First-principles data

| crystal | symmetry | observed | theory | remark | magnetic moment [μ_B/atom] |
|---|---|---|---|---|---|
| cubic hafnium(IV) telluride (HfTe₂) | Fd-3m | - | r2SCAN+rVV10 | - | 0.0 |
| Mn4Al3Si5 | C2 | - | DFT-r2SCAN | - | 0.0 |
| orthorhombic GeRuTi | Pnma | - | DFT-r2SCAN | - | 0.0 |
| BiMg2Se3F | P-1 | - | r2SCAN+rVV10 | - | 0.0 |
| hexagonal GaOSr | P6₃/mmc | - | DFT-r2SCAN | - | 0.0 |
| CuAl2SbO6 | I41/amd | - | r2SCAN+rVV10 | - | 0.0 |
| trigonal B₃BiSc₄ | P3 | - | DFT-r2SCAN | the magnetic order is undecided | 0.3 |
| Nb2Mn4Si5 | Ibam | - | DFT-r2SCAN | - | 0.0 |
| AlSnAsO4 | P-1 | - | r2SCAN+rVV10 | - | 0.0 |
| monoclinic Cu₅MoO₄ | C2/c | - | DFT-r2SCAN | - | 0.0 |
| rhombohedral BiO₆OsTi | R3 | - | DFT-HSE06 | - | 0.0 |
| tetragonal gadolinium ditelluride (GdTe₂) | P4/nmm | - | DFT-r2SCAN | the magnetic order is undecided | 0.0 |
| orthorhombic Mg₂O₄V | Imma | - | DFT-r2SCAN | - | 0.0 |
| orthorhombic Mn₂Se₄Ti | Cmmm | - | DFT-r2SCAN | - | 0.0 |
| orthorhombic FeMnZr | Cmcm | - | DFT-r2SCAN | - | 0.0 |
| KSr2Ni2O6 | I4/mmm | - | r2SCAN+U | the magnetic order is undecided | 0.1 |
| triclinic Rb₂SSe₂Ti | P-1 | - | r2SCAN+rVV10 | - | 0.0 |
| orthorhombic cobalt(III) oxyhydroxide (CoO(OH)) | Pnma | - | r2SCAN+rVV10 | - | 0.0 |
| orthorhombic AlPdRh₂Si₂ | P2₁2₁2₁ | - | DFT-r2SCAN | - | 0.0 |
| tetragonal IrReTa | I4₁/amd | - | DFT-r2SCAN | - | 0.0 |
| CaZnS2 | P3m1 | - | DFT-r2SCAN | - | 0.0 |
| CrF2 | P21/c | - | r2SCAN+U | - | 1.3 |
| VMo | Pm-3m | - | DFT-PBEsol | - | 0.0 |
| tetragonal CrNiV₂ | P4₂/mmc | - | DFT-r2SCAN | - | 0.0 |
| trigonal Al₂Si₂Zn | P-3m1 | - | DFT-r2SCAN | - | 0.0 |
| monoclinic Pt₄Sb₄Zr₃ | Cm | - | DFT-r2SCAN | - | 0.0 |
| trigonal Ag₃HfO₅Rh | P-31m | - | DFT-r2SCAN | - | 0.0 |
| orthorhombic O₃RhSr | Pnma | - | DFT-r2SCAN | - | 0.2 |
| tetragonal N₂ScV | I4₁/amd | - | DFT-r2SCAN | - | 0.0 |
| monoclinic gadolinium orthotantalate (GdTaO₄) | P2₁/c | GdTaO4 (C2/c): saturation moment per atom = 1.147 μB (powder, saturating magnetisation at 2 K and 9 T) | DFT-r2SCAN | the magnetic order is undecided | 0.0 |
| orthorhombic CuHfSi | Pnma | - | DFT-r2SCAN | - | 0.0 |
| MnGeN2 | Pmc21 | - | DFT-r2SCAN | - | 0.0 |